Calculated properties

chalcopyrite copper gallium telluride, uniaxial strain ε = -1.5% along [110] / HSE06 (remark: without LO-TO splitting) / highest zone-center phonon 212 cm-1
HfZrCN (Pmma) / PBEsol (remark: without LO-TO splitting) / highest zone-center phonon 660 cm-1
ScGaAlN3 (P63mc) / PET-MAD-S 1.6 (machine-learned potential) (remark: without LO-TO splitting) / highest zone-center phonon 768 cm-1
scheelite SrWO4 (I41/a), +1.5% uniaxial strain along [110], other dimensions held / r2SCAN (remark: without LO-TO splitting) / highest zone-center phonon 929 cm-1 [measured: unstrained SrWO4 (I41/a): highest zone-centre phonon = 921 cm⁻¹ (room-temperature Raman scattering)]
HfScCu (P4/nmm) / PBEsol (remark: without LO-TO splitting) / highest zone-center phonon 201 cm-1
double perovskite cesium sodium yttrium chloride / PBEsol (remark: without LO-TO splitting) / highest zone-center phonon 285 cm-1 [measured: highest zone-centre phonon = 285 cm⁻¹ (Raman spectroscopy)]
Rh3Pt3Au2Zn4 (I4/mmm), -2.4% uniaxial strain along [001] / SevenNet-0 (machine-learned potential) (remark: without LO-TO splitting) / highest zone-center phonon 203 cm-1
Cd₃Sn₃S₄Se₂ (P3m1) / PBEsol (remark: without LO-TO splitting) / highest zone-center phonon 240 cm-1
Y₂Ge₂O₇ (yttrium pyrogermanate) (C2/m), +2% biaxial strain in (001), no Poisson relaxation / PBEsol (remark: without LO-TO splitting) / highest zone-center phonon 898 cm-1
L12 TiNi3 (Pm-3m) / BEEF-vdW (remark: without LO-TO splitting) / highest zone-center phonon 266 cm-1
Mn2Fe (C2/c) / r2SCAN (remark: without LO-TO splitting) / highest zone-center phonon 320 cm-1
Ta₃W₂Mo (Cmm2) / MACE-MPA-0 (machine-learned potential) (remark: without LO-TO splitting) / highest zone-center phonon 201 cm-1
WCoRu (Imm2) / PET-OMat-S (machine-learned potential) (remark: without LO-TO splitting) / highest zone-center phonon 193 cm-1
Ga₂SeTe₂ (Imm2) / LDA (remark: without LO-TO splitting) / highest zone-center phonon 265 cm-1
pyroxene-type BiGaO₃, ε = +2.4% along [001], all other strain components zero / PBEsol (remark: without LO-TO splitting) / highest zone-center phonon 695 cm-1
WAlO₄ (C2/m), (010) biaxial strain, ε = -0.5% / HSE06 (remark: without LO-TO splitting) / highest zone-center phonon 920 cm-1